Simulation summary

1. Bi5SbSe4Te5 (Cm), +1.2% biaxial strain in the (001) plane: PBE+D3 calculated VBM–CBM gap 0.15 eV
2. O8 Pb1 Si2 Sn1 (Imm2), lattice fixed to that of SnGeSi2O8: HSE06@PBE calculated VBM–CBM gap 4.53 eV
3. WMoSe4 (P-6m2), +2.4% biaxial strain in the (0001) plane, other dimensions held: r2SCANh calculated VBM–CBM gap 1.24 eV [experimental value: Mo0.5W0.5Se2 (monolayer, P63/mmc): optical gap = 1.57 eV (monolayer, 300 K, photoluminescence)]
4. Cr1 Mo7 N8 (Cm), (001) plane strained biaxially by -1.5%, remaining dimensions unchanged: r²SCAN calculated VBM–CBM gap 0.00 eV